Calculated properties

Fe3B2 (space group P4/mbm), nickel at the iron position (NiFe) (4-fold site), site fraction 1/24
functional: PBEsol
electronic DOS in a window of about ±0.4 eV centered on the Fermi energy: 0.786 states/eV per atom
spin polarisation in the vicinity of the Fermi level: -19.54 %
M_tot per cell: 39.08 μB
maximum spin magnetic moment on a single atom: 1.923 μB

NaInP (space group C2/m), germanium at the phosphorus position (GeP), site fraction 1/12
functional: HSE06
calculated largest E_g near the Fermi energy: 0.645 eV
calculated HOMO-LUMO gap: 0.000 eV

Pt2AuAg8 (space group C2/m), (100) surface, 14.0 Å film
functional: r2SCAN
average distance from each atom to its closest neighbor: 2.780 Å
height difference between the highest and lowest nuclei in the film: 13.06 Å
smallest interatomic separation: 2.674 Å

(10-10) YPtSn surface (space group P-62m), d_slab = 6.4 Å
functional: r2SCAN
remark: doubtful
electronic DOS in a window of about ±0.2 eV centered on the Fermi energy: 0.623 states/eV per atom

In3SbSe2 (space group I4/mmm), neutral selenium self-interstitial (Se(i)), pure-element reservoirs, 30-atom supercell
functional: r2SCAN+SOC
remark: doubtful: it includes the strain energy of another functional's geometry
ΔE_f: 1.54 eV

(100) TaPt2Ni surface (space group Pmmn), d_slab = 4.4 Å
functional: SG4
E_vac − E_F: 5.05 eV

Sc2Pt4AlGe (space group Amm2), (010) surface, 5.3 Å film
functional: HSE06
remark: doubtful: it includes the strain energy of another functional's geometry
surface energy σ: 1.83 J/m2

SrTeO4 (space group P2/c), (010) surface, 12.1 Å film
functional: PBEsol
surface energy σ: 0.44 J/m2

PdNi4Cu4 (space group I4/mmm), (110) surface, 10.7 Å film
functional: HSE06
electronic DOS in a window of about ±0.2 eV centered on the Fermi energy: 0.228 states/eV per atom
spin polarisation in the vicinity of the Fermi level: -7.25 %
maximum spin magnetic moment on a single atom: 1.033 μB

PrCd2 (space group P6/mmm)
functional: r2SCAN
remark: doubtful: it relaxed to a cell whose proportions differ from the given one's by over 8%
mean atomic volume: 25.8 Å³/atom
experiment: PrCd2 (P-3m1): volume = 25.29 Å³/atom (diffraction)

Pd7Cu (space group Fm-3m), neutral Pd vacancy (next to 12 Pd), 32-atom cell
functional: HSE06
remark: doubtful
electronic DOS in a window of about ±0.4 eV centered on the Fermi energy: 0.900 states/eV per atom

Pd7Ag5 (space group Pmm2)
functional: r2SCAN
cell parameter a: 2.815 Å
b-axis lattice constant: 8.410 Å
c: 8.007 Å

tellurium(IV) oxide (TeO2) (space group Fdd2), (010) surface, d_slab = 13.2 Å
functional: MACE-MPA-0 (machine-learned potential)
surface energy σ: 0.46 J/m2

Cs2MgBrCl3 (space group Immm)
functional: MACE-MPA-0+D3(BJ) (machine-learned potential)
E_f: -2.13 eV per atom

La2CrAl3 (space group P63/mmc)
functional: PBEsol
electronic DOS in a window of about ±0.4 eV centered on the Fermi energy: 0.711 states/eV per atom
spin polarisation in the vicinity of the Fermi level: -14.02 %
Hill-averaged shear modulus G_H: 48.23 GPa
VRH-averaged elastic modulus E: 117.3 GPa
elastic stiffness coefficient c11: 120.4 GPa
elastic stiffness coefficient c12: 28.25 GPa

Ru4Rh5 (space group I4/mmm)
functional: r2SCAN
electronic DOS in a window of about ±0.4 eV centered on the Fermi energy: 0.968 states/eV per atom

InAl2C (space group C2/m)
functional: r2SCAN
mean atomic volume: 16.0 Å³/atom

WCr4Al (space group F-43m), antimony at the chromium position (SbCr), site fraction 1/16
functional: r2SCAN
cell parameter a: 6.797 Å
average distance from the dopant site to its 6 nearest neighbors: 2.522 Å
volumetric strain based on volume per atom: 3.476 %

Al2PAs (space group C2), neutral As-on-Al antisite (next to 1 As and 3 P), 36-atom cell, from the pure elements
functional: HSE06
remark: doubtful: it includes the strain energy of another functional's geometry
ΔE_f: 3.06 eV

(10-10) CoAl3 surface (space group P-3m1), d_slab = 14.6 Å
functional: PBEsol
E_vac − E_F: 3.97 eV

(11-20) Mg2CdZnO4 surface (space group P3m1), d_slab = 8.3 Å
functional: r2SCAN
electron affinity (EA): 3.79 eV

(0001) Ca2Pd6Sn surface (space group P-3m1), d_slab = 6.0 Å
functional: r2SCAN
surface energy σ: 0.97 J/m2

MnCr2TiSe6 (space group R3), tin at the chromium position (SnCr) (site 1 of 2), site fraction 1/6
functional: HSE06
remark: doubtful: the run may have ended in a false, metastable or unconverged electronic or spin state
M_tot per cell: 1 μB

(001) HfFeGe surface (space group P4/nmm), d_slab = 12.4 Å
functional: r2SCAN+rVV10
E_vac − E_F: 3.65 eV

Zr2ZnAl (space group Amm2)
functional: HSE12s
calculated bandgap: 0.00 eV

Hf6VSb2 (space group P31m), neutral Sb vacancy, 27-atom cell, from the pure elements
functional: SCAN+rVV10
remark: doubtful: it includes the strain energy of another functional's geometry
ΔE_f: 4.11 eV

YSc3Te8 (space group C2)
functional: PBEsol
electronic DOS in a window of about ±0.4 eV centered on the Fermi energy: 0.369 states/eV per atom
ΔH_mix relative to ScTe2 (Immm) and YTe2 (Immm): 8.065 meV per atom

NiC2N2S2 (space group C2/m), neutral antisite nitrogen on the sulfur sublattice (NS), pure-element reservoirs, 42-atom supercell
functional: r2SCAN
remark: doubtful: it includes the strain energy of another functional's geometry
ΔE_f: 1.79 eV

(11-20) InSbTe2 surface (space group R3m), d_slab = 8.6 Å
functional: PET-OMat-S (machine-learned potential)
surface energy σ: 0.18 J/m2

U2SbN2 (space group I4/mmm)
functional: LDA
E_f: -1.27 eV per atom

(101) HfTi2Al4 surface (space group I4/mmm), d_slab = 12.4 Å
functional: HISS
remark: doubtful: it includes the strain energy of another functional's geometry
surface energy σ: 1.95 J/m2

AlCl3 (space group R-3)
functional: HSE06+D3
cell parameter a: 5.943 Å
c: 18.09 Å
theoretical density: 2.400 g cm⁻³
average distance from each atom to its closest neighbor: 2.318 Å
average interlayer spacing: 6.031 Å
experiment: AlCl3 (hexagonal): density = 2.48 g/cm³